Formula & Space group & System & Method & Mean atomic volume [Å³/atom] & measured \\
\hline
TiPdAl & P6_3/mmc & under biaxial strain of +1% in the (0001) plane & PET-OMAD-S (machine-learned potential) & 15 & - \\
LaAlGe & P-6m2 & - & DFT-PBEsol & 23 & LaAlGe (I41md): volume 23.23 Å³/atom (diffraction) \\
Nb2PtAl3 & P6_3/mmc & - & DFT-r2SCAN & 16 & - \\
PtRh & R-3m & - & DFT-PBEsol & 14 & - \\